First-principles data

AlB2-type molybdenum diboride (at 16 GPa) was studied in DFT-PBEsol, where its a-axis lattice constant equals 2.978 Å, its length of lattice vector c equals 3.219 Å, its D_calc equals 7.899 g cm⁻³, its average nearest-neighbour interatomic distance equals 1.931 Å, its shortest Mo–X distance (X in the first shell) equals 2.355 Å and its longest Mo bond length in the first coordination shell equals 2.355 Å. In experiments on MoB2 (C32, P6/mmm) at ambient pressure, a = 3.05, c = 3.11 Å. In experiments on MoB2 (hexagonal, P6/mmm) at ambient pressure, the density is 7.8 g/cm³.

rutile osmium dioxide (at 5 GPa) was studied in DFT-PBEsol, where its a-axis lattice constant equals 4.441 Å, its length of lattice vector c equals 3.186 Å, its D_calc equals 11.75 g cm⁻³, its average nearest-neighbour interatomic distance equals 1.941 Å, its shortest Os–X distance (X in the first shell) equals 1.941 Å and its longest Os bond length in the first coordination shell equals 1.994 Å. Experiment gives OsO2 (tetragonal, P42/mnm) at ambient pressure a = 4.51, c = 3.19 Å and a density of 11.37 g/cm³ (294 K).

zinc blende cadmium sulfide (F-43m, No. 216) (uniaxial strain ∥ [111]: +2.4%) was studied in DFT-PBEsol, where its a-axis lattice constant equals 5.851 Å, its D_calc equals 4.793 g cm⁻³, its average nearest-neighbour interatomic distance equals 2.532 Å, its shortest S–X distance (X in the first shell) equals 2.532 Å, its longest S bond length in the first coordination shell equals 2.541 Å and its average lateral strain equals -0.740 %. In experiments on unstrained CdS (cubic, F-43m), the density is 4.83 g/cm³ (298 K). In experiments on unstrained CdS (zincblende, F-43m), a = 5.82 Å (synthetic).

Within DFT-PBEsol, wurtzite gallium nitride (P63mc, No. 186) is found to have an a-axis lattice constant of 3.183 Å, a length of lattice vector c of 5.185 Å, a D_calc of 6.113 g cm⁻³, an average nearest-neighbour interatomic distance of 1.946 Å, a shortest N–X distance (X in the first shell) of 1.946 Å and a longest N bond length in the first coordination shell of 1.953 Å. In experiments on it, a = 3.19, c = 5.189 Å and the density is 6.15 g/cm³ (wurtzite).

Within DFT (r2SCAN), the strontium gallium tin hydride SrGaSnH (P3m1, No. 156) (uniaxial strain ∥ [0001]: +3%) is found to have an a-axis lattice constant of 4.433 Å, a length of lattice vector c of 5.319 Å, a D_calc of 5.082 g cm⁻³, an average nearest-neighbour interatomic distance of 2.181 Å, a shortest Sr–X distance (X in the first shell) of 2.590 Å and a longest Sr bond length in the first coordination shell of 2.590 Å. As measured, unstrained SrGaSnH (P3m1) has a = 4.483, c = 5.191 Å (diffraction).

Within DFT (r2SCAN), the tantalum niobium carbide TaNbC2 (P4/mmm, No. 123) is found to have an a-axis lattice constant of 3.166 Å, a length of lattice vector c of 4.459 Å, a D_calc of 11.06 g cm⁻³ and an average nearest-neighbour interatomic distance of 2.229 Å.

delafossite copper gallium oxide ((0001)-plane biaxial strain: +1.2%) was studied in DFT-PBEsol, where its a-axis lattice constant equals 3.009 Å, its length of lattice vector c equals 17.05 Å, its D_calc equals 6.155 g cm⁻³, its average nearest-neighbour interatomic distance equals 1.883 Å, its shortest Ga–X distance (X in the first shell) equals 2.004 Å and its longest Ga bond length in the first coordination shell equals 2.004 Å. Experimentally, unstrained CuGaO2 (R-3m) has a density of 6.034 g/cm³ (X-ray). Experimentally, unstrained CuGaO2 (delafossite, R-3m) has a = 2.98 Å.

zinc-blende AlAs (F-43m) (-0.8% biaxial strain in the (111) plane) was studied in DFT-PBEsol, where its a-axis lattice constant equals 5.663 Å, its D_calc equals 3.727 g cm⁻³, its average nearest-neighbour interatomic distance equals 2.450 Å, its shortest As–X distance (X in the first shell) equals 2.450 Å, its longest As bond length in the first coordination shell equals 2.460 Å and its ε_zz (z normal to the (111) plane) equals 0.442 %. Experiment gives unstrained AlAs (zincblende (B3), F-43m) a = 5.64 Å. Experiment gives unstrained AlAs (zincblende, F-43m) a density of 3.76 g/cm³.

Within DFT-PBEsol, LiI (Fm-3m) is found to have an a-axis lattice constant of 5.902 Å, a D_calc of 4.324 g cm⁻³, an average nearest-neighbour interatomic distance of 2.951 Å and an average distance d_avg from Li to the 6 nearest atoms of 2.951 Å. In experiments on it, a = 6.012 Å (300 K) and the density is 4.06 g/cm³ (activated scintillator).

titanium (P6/mmm, No. 191) (at 12 GPa) was studied in DFT-PBEsol, where its a-axis lattice constant equals 4.381 Å, its length of lattice vector c equals 2.727 Å, its D_calc equals 5.261 g cm⁻³, its average nearest-neighbour interatomic distance equals 2.595 Å, its shortest Ti–X distance (X in the first shell) equals 2.529 Å and its longest Ti bond length in the first coordination shell equals 2.874 Å. As measured, Ti (P6/mmm) at ambient pressure has a = 4.613, c = 2.825 Å (5.7 K, X-ray diffraction). As measured, Ti (P63/mmc) at ambient pressure has a density of 4.5 g/cm³ (wire).

the calcium zinc arsenide CaZn2As2 (P-3m1, No. 164) (at 6 GPa) was studied in DFT-PBEsol, where its a-axis lattice constant equals 4.031 Å, its length of lattice vector c equals 6.691 Å, its D_calc equals 5.655 g cm⁻³, its average nearest-neighbour interatomic distance equals 2.539 Å, its shortest Ca–X distance (X in the first shell) equals 2.876 Å and its longest Ca bond length in the first coordination shell equals 2.876 Å. As measured, CaZn2As2 (CaAl2Si2 type, P-3m1) at ambient pressure has a = 4.162, c = 7.01 Å (X-ray diffraction) and a density of 5.06 g/cm³ (X-ray density, X-ray diffraction).

Within DFT-PBEsol, face-centered cubic aluminum (at 3 GPa) is found to have an a-axis lattice constant of 3.970 Å, a D_calc of 2.864 g cm⁻³, an average nearest-neighbour interatomic distance of 2.807 Å, a shortest Al–X distance (X in the first shell) of 2.807 Å, a longest Al bond length in the first coordination shell of 2.807 Å and a volumetric strain of -3.302 %. In experiments on Al (Fm-3m) at ambient pressure, the density is 2.699 g/cm³ (99.996% Al). In experiments on Al (fcc, Fm-3m) at ambient pressure, a = 4.05 Å (298 K, X-ray diffraction).

the sodium aluminum silicide NaAlSi (P4/nmm, No. 129) (at 2 GPa) was studied in DFT-PBEsol, where its a-axis lattice constant equals 4.056 Å, its length of lattice vector c equals 7.154 Å, its D_calc equals 2.203 g cm⁻³, its average nearest-neighbour interatomic distance equals 2.700 Å, its shortest Al–X distance (X in the first shell) equals 2.541 Å and its longest Al bond length in the first coordination shell equals 2.541 Å. When NaAlSi (anti-PbFCl type, P4/nmm) at ambient pressure is measured, a = 4.122, c = 7.363 Å (single crystal, single-crystal XRD).

Within DFT-PBEsol, hexagonal La2O2S (P-3m1) (at 6 GPa) is found to have an a-axis lattice constant of 3.959 Å, a length of lattice vector c of 6.746 Å, a D_calc of 6.199 g cm⁻³, an average nearest-neighbour interatomic distance of 2.486 Å, a shortest La–X distance (X in the first shell) of 2.370 Å and a longest La bond length in the first coordination shell of 2.382 Å. In the lab, La2O2S (P-3m1) at ambient pressure shows a density of 5730 kg/m³. In the lab, La2O2S (hexagonal, P-3m1) at ambient pressure shows a = 4.062, c = 6.943 Å.

Nb2CAs MAX phase (P63/mmc) was studied in DFT-PBEsol, where its a-axis lattice constant equals 3.301 Å, its length of lattice vector c equals 11.89 Å, its D_calc equals 8.071 g cm⁻³ and its average nearest-neighbour interatomic distance equals 2.323 Å. In the lab, Nb2CAs (P63/mmc) shows a = 3.31, c = 11.9 Å (MAX phase) and a density of 8.05 g/cm³.

Within DFT-PBEsol, the titanium aluminum nitride Ti2AlN (P63/mmc, No. 194) ((0001)-plane biaxial strain: +0.5%) is found to have an a-axis lattice constant of 2.979 Å, a length of lattice vector c of 13.48 Å, a D_calc of 4.381 g cm⁻³, an average nearest-neighbour interatomic distance of 2.253 Å, a shortest Ti–X distance (X in the first shell) of 2.066 Å and a longest Ti bond length in the first coordination shell of 2.066 Å. Measurements on unstrained Ti2AlN (hexagonal H phase, P63/mmc) find a = 2.994 Å and a density of 4.29 g/cm³ (calculated from lattice parameters).